a Pourbaix diagram (r²SCAN, with tabulated energies of ions and oxides) predicts that Pt₅Cu₄Sb [No. 2] has a fraction of non-O, non-H atoms dissolved or released as gas at pH 1 and 0.8 V of 40 %, a volume of oxygen-bearing solid decomposition products relative to the original volume at 0.8 V and pH 1 of 0.3 and a Pourbaix decomposition energy at pH 1 and 0.8 V of 0.55 eV atom⁻¹.